DFT results

Cs3HF2 (P-3m1) was studied in PET-MAD-S 1.6 (machine-learned potential), where its Hill-averaged shear modulus GH equals 10.05 GPa, its modulus of elasticity (Hill average) equals 25.39 GPa, its C11 equals 30.52 GPa, its C12 equals 9.67 GPa, its C13 equals 13.61 GPa and its C33 equals 25.73 GPa. BaSnS2 (P21/m) was studied in PET-OMAD-S (machine-learned potential), where its Hill-averaged shear modulus GH equals 16.74 GPa, its modulus of elasticity (Hill average) equals 43.30 GPa, its polycrystalline Poisson's ratio ν (Hill average) equals 0.293, its longitudinal sound speed in the polycrystalline material equals 3.499 km s⁻¹, its vt (polycrystal) equals 1.892 km s⁻¹ and its θD from the mean sound velocity equals 206.0 K. Experiment gives BaSnS2 (monoclinic, P21/c) a Debye temperature of 198 K (powder, calorimetric, heat capacity). In3PAs2 (Pmm2) was studied in PET-OMat-S+D3(BJ) (machine-learned potential), where its Hill-averaged shear modulus GH equals 26.99 GPa, its modulus of elasticity (Hill average) equals 69.88 GPa, its polycrystalline Poisson's ratio ν (Hill average) equals 0.295, its Vickers hardness (empirical model) equals 4.075 GPa, its longitudinal sound speed in the polycrystalline material equals 4.191 km s⁻¹ and its vt (polycrystal) equals 2.261 km s⁻¹. Within PET-OMAD-S (machine-learned potential), FeAs2 (Pnnm) (at 4 GPa) is found to have a Hill-averaged shear modulus GH of 90.21 GPa, a modulus of elasticity (Hill average) of 227.9 GPa, a polycrystalline Poisson's ratio ν (Hill average) of 0.263, a longitudinal sound speed in the polycrystalline material of 5.955 km s⁻¹, a vt (polycrystal) of 3.376 km s⁻¹ and a θD from the mean sound velocity of 459.5 K. In experiments on FeAs2 (Pnnm) at ambient pressure, the Debye temperature is 510 K (single crystal, calorimetric, specific heat). Within MACE-MPA-0 (machine-learned potential), MoW2C2Si (Amm2) is found to have a Hill-averaged shear modulus GH of 64.55 GPa, a modulus of elasticity (Hill average) of 179.7 GPa, a polycrystalline Poisson's ratio ν (Hill average) of 0.392, a longitudinal sound speed in the polycrystalline material of 5.587 km s⁻¹, a vt (polycrystal) of 2.354 km s⁻¹ and a θD from the mean sound velocity of 343.8 K. PtMoW2 (P4/mmm) was studied in PET-OMAD-S (machine-learned potential), where its Hill-averaged shear modulus GH equals 111.1 GPa, its modulus of elasticity (Hill average) equals 296.9 GPa, its C11 equals 378.0 GPa, its C12 equals 249.9 GPa, its C13 equals 274.1 GPa and its C33 equals 377.5 GPa. LiNbO3-type magnesium titanate (R3c) was studied in PET-OMAD-S+D3(BJ) (machine-learned potential), where its Hill-averaged shear modulus GH equals 84.67 GPa, its modulus of elasticity (Hill average) equals 219.4 GPa, its C11 equals 322.3 GPa, its C12 equals 139.2 GPa, its C13 equals 106.8 GPa and its C33 equals 272.3 GPa. ordered Zr2Sn0.25Ge0.75 (I4mm) was studied in PET-OMat-S (machine-learned potential), where its Hill-averaged shear modulus GH equals 39.43 GPa, its modulus of elasticity (Hill average) equals 105.8 GPa, its max. Γ phonon freq. (computed cell) equals 256.2 cm⁻¹, its E_mix (ref. Zr2Ge and Zr2Sn, both P4/nmm) equals 15.16 meV per atom, its polycrystalline Poisson's ratio ν (Hill average) equals 0.341 and its longitudinal sound speed in the polycrystalline material equals 4.827 km s⁻¹.